According to DFT (PBEsol), Sc2O3 (scandia) in C2/m, No. 12 has a volume of 11.9 Å³/atom. When Sc2O3 (Ia-3) is measured, the volume is 11.80 Å³/atom (diffraction).

At the r2SCAN meta-GGA level, Cd substituting for In in InAl3AsSb3 in R3m (1 in 4) shows a substitution energy of 0.47 eV.

According to DFT (PBEsol), Si2CGe in Pmn2_1, No. 31 has a formation energy of 0.16 eV/atom.

At the r2SCAN meta-GGA level, a (010)-oriented surface of TiAl2 in Cmmm, No. 65 (6.0 Å thick film) shows a density of states within about 0.2 eV of the Fermi level of 0.370 states/eV per atom.

According to PBE+D4, the (010) surface of Ga2AsCl in Pmn21 (8.4 Å film) (remark: doubtful: the cell's symmetry or starting geometry may have kept it from a lower structure) has a work function of 5.40 eV.

At the MACE-MPA-0 (machine-learned potential) level, a (001)-oriented surface of BaCuO2 (barium cuprate) in Cmcm, No. 63 (4.0 Å thick film) shows a surface energy of 0.58 J/m2.

According to r²SCAN+D4, an ultrathin sheet of ordered In0.5Ga0.5S (remark: doubtful) has an ionization energy of 6.77 eV.

According to GLLB-SC, Al3P2As in Imm2, No. 44 has a calculated band gap of 2.58 eV.